Computed values

Mn3Ge (Pm-3n) by rev-vdW-DF2 (remark: doubtful) => net magnetic moment μ 0.52 μB per atom [measured: Mn3Ge (D0_22, I4/mmm): saturation moment per atom = 0.23 μB (298 K, composition Mn3.4Ge)]
rhombohedral CoSnBr6 (R-3, No. 148) by HSE06 (remark: doubtful: it includes the strain energy of another functional's geometry) => formation energy from the elements -0.77 eV atom⁻¹
orthorhombic SnBr2 (Pnma, No. 62), uniaxial [001] strain of +3%, laterally clamped by LDA => mh* (harmonic average over directions) 0.890 m_e, strain energy per atom 1.779 meV/atom, uniaxial stress (tension positive) 0.611 GPa
cubic YbB12 (Fm-3m, No. 225) by PBEsol => mean atomic volume 7.9 Å3/atom [measured: volume = 7.98 Å³/atom (140 K, diffraction)]
trigonal PtSSe (P3m1, No. 156), +1% [11-20] uniaxial strain by rev-vdW-DF2 => near-Fermi-level density of states (DOS, window half-width ≈ 0.4 eV) 0.264 states/eV per atom, strain energy per atom 0.810 meV/atom, uniaxial stress (tension positive) 1.303 GPa
hexagonal Cu2Ga2S5 (P63/mmc, No. 194) by r2SCAN+rVV10 => theoretical density 4.268 g/cm3, mean NN distance 2.304 Å, lattice constant a 3.602 Å, c-axis lattice parameter 29.57 Å, Cu-site bond length averaged over the 7 nearest neighbours 2.495 Å
NbSnPtS6 (R3) by r2SCAN+rVV10 => near-Fermi-level density of states (DOS, window half-width ≈ 0.2 eV) 0.414 states/eV per atom
monoclinic HgScAlSe2Te2 (C2, No. 5), same cell size and shape as HgAlGaSe2Te2 by HSE06 => average electron effective mass 0.23 m_e
Mg2HgZnS4 (P3m1) by LDA => calculated electronic band gap 1.00 eV
V3PtB4 (Pmmm), -3% biaxial strain in the (001) plane by PET-OMAD-S (machine-learned potential) => mean atomic volume 9.0 Å3/atom
tetragonal V4Re3 (I4/mmm, No. 139) by PET-OMAD-S (machine-learned potential) => mean atomic volume 13.5 Å3/atom
EuRuAs (P4/nmm) by HSE06+D3(BJ) => K0 84 GPa
rhombohedral Ba4AgAu2Bi (R3m, No. 160), R3m configuration, 50% heteroatomic pairs by HSE06 (remark: doubtful: it includes the strain energy of another functional's geometry) => energy difference ΔE with respect to the R-3m ordered configuration 0.815 meV/atom
Ag4InSn2Sb (I4/mmm) by PBEsol (remark: without LO-TO splitting) => highest phonon wavenumber at q = 0 (without LO–TO splitting) 149 cm^-1
tetragonal Sr2Cu2MgO2Se2 (I4/mmm, No. 139), under 16 GPa pressure by DD-r2SCANH => calculated electronic band gap 3.28 eV
monoclinic NbOBrI2 (C2/m, No. 12), under 1 GPa pressure by vdW-DF-cx => calculated electronic band gap 0.70 eV
monoclinic SrScFe4Ge4 (C2/m, No. 12) by MACE-MPA-0 (machine-learned potential) => lowest zone-centre optic mode frequency (negative when imaginary) 39.07 cm^-1
TlKIn2O2 (Cm), at 2 GPa by HSE06 => near-Fermi-level density of states (DOS, window half-width ≈ 0.2 eV) 0.051 states/eV per atom
tetragonal MgMnRu4Ga2 (P4/mmm, No. 123) by PBEsol => lattice constant a 4.214 Å, c-axis lattice parameter 6.040 Å, theoretical density 9.644 g/cm3, mean NN distance 2.574 Å, minimum distance from Mg to its nearest neighbors 2.631 Å, largest Mg–ligand distance in the first coordination shell 2.631 Å
hcp Ru (P63/mmc, No. 194) by SCAN => near-Fermi-level density of states (DOS, window half-width ≈ 0.2 eV) 0.757 states/eV per atom, Fermi-surface average of vF 6.802 10⁵ m/s
orthorhombic Cd2SiO4 (Pbam, No. 55) by LDA => calculated electronic band gap 0.99 eV
monoclinic C4H12CuN2O4 (P21/c, No. 14), under 1 GPa pressure by r2SCAN+D3(BJ) (remark: doubtful: two programs disagree under rVV10) => mh* (harmonic average over directions) 4.813 m_e
tetragonal FeCu2Al4 (I4/mmm, No. 139) by PBEsol+DMFT => maximum PM-phase persistent d-shell moment 0.477 μ_B, max. instantaneous d moment 1.651 μ_B, quasiparticle mass renormalization 1.390
tetragonal Rb2O8IBr (I-4m2, No. 119), under 10 GPa pressure by HSE06 => mean atomic volume 15.5 Å3/atom
AlB2-type NbB2 (P6/mmm, No. 191), +2.4% biaxial strain parallel to (10-10) by rSCAN => near-Fermi-level density of states (DOS, window half-width ≈ 0.2 eV) 0.364 states/eV per atom, Fermi-surface average of vF 7.977 10⁵ m/s
hexagonal IrNi5 (P-62m, No. 189), +1.5% biaxial strain parallel to (0001) by PBEsol => near-Fermi-level density of states (DOS, window half-width ≈ 0.2 eV) 1.599 states/eV per atom, spin polarisation of the electronic states near the Fermi level -58.87 %, highest spin moment of any atom 0.727 μ_B, strain energy per atom 6.451 meV/atom, mean in-plane stress σ∥ (positive = tensile) 6.145 GPa
Pb2Cd2SnS5 (I4mm), +1% biaxial strain in the (110) plane by PBEsol => calculated electronic band gap 0.00 eV
Fe3CoPtNi (P4mm) by SevenNet-l3i5 (machine-learned potential) => formation energy from the elements -0.13 eV atom⁻¹
cubic CdZrCu4 (F-43m, No. 216) by PET-OMAD-S (machine-learned potential) (remark: without LO-TO splitting) => highest phonon wavenumber at q = 0 (without LO–TO splitting) 308 cm^-1
Cu2SnSeS2 (Cc) by r2SCAN => K0 70 GPa
monoclinic BaMnAs2O8 (C2/m, No. 12) by HSE06 => calculated electronic band gap 3.11 eV
tetragonal CoIrAgAl3 (I4/mmm, No. 139) by PBEsol => mean atomic volume 13.7 Å3/atom